First-principles data

tetragonal K₂MgSiS₄ in No. 121; r²SCAN+D3(BJ)-ATM+SOC; volume 23 Å³/atom
ZrP2O6F2 in P-3m1, +2% biaxial strain in the (0001) plane; HSE06+D3(BJ); computed band gap 5.8 eV
rhombohedral Pt₃Si₂ in No. 166; optPBE-vdW; density of states within about 0.2 eV of the Fermi level 0.559 states/eV per atom
cubic CuAg₃Br₄ in No. 215; DFT-PBEsol; bulk modulus 41 GPa
trigonal YScGaN₃ in No. 156, uniaxial [11̄00] strain of +1.5%; hybrid DFT (HSE06); computed band gap 1.8 eV
rhombohedral BiAlF₆ in No. 148, pressurized to 12 GPa; DD-r²SCANH+SOC; computed smallest direct gap 8.208 eV
tetragonal CsLiCdSe₂ in No. 119; PET-OMat-S (machine-learned potential); formation energy -1.1 eV/atom
tetragonal Li₂Bi₂O₂SSe in No. 99; r²SCAN+rVV10; lowest optical phonon at the zone centre (negative if imaginary) 44.03 cm⁻¹
SrZn2P2 in I4/mmm; DFT-PBEsol (remark: without LO-TO splitting); highest zone-center phonon frequency 300 cm-1; vs experimental value: SrZn2P2 (P-3m1): highest zone-centre phonon = 313 cm⁻¹ (film, Raman)
trigonal GaAl₂PBi₂ in No. 156; MS2; density of states within about 0.2 eV of the Fermi level 0.078 states/eV per atom
monoclinic Ag₂HgSiS₂Se₂ in No. 5; DFT-PBEsol; formation energy -0.3 eV/atom
Au2AgZn in Pm; PET-OMAD-S (machine-learned potential); formation energy -0.1 eV/atom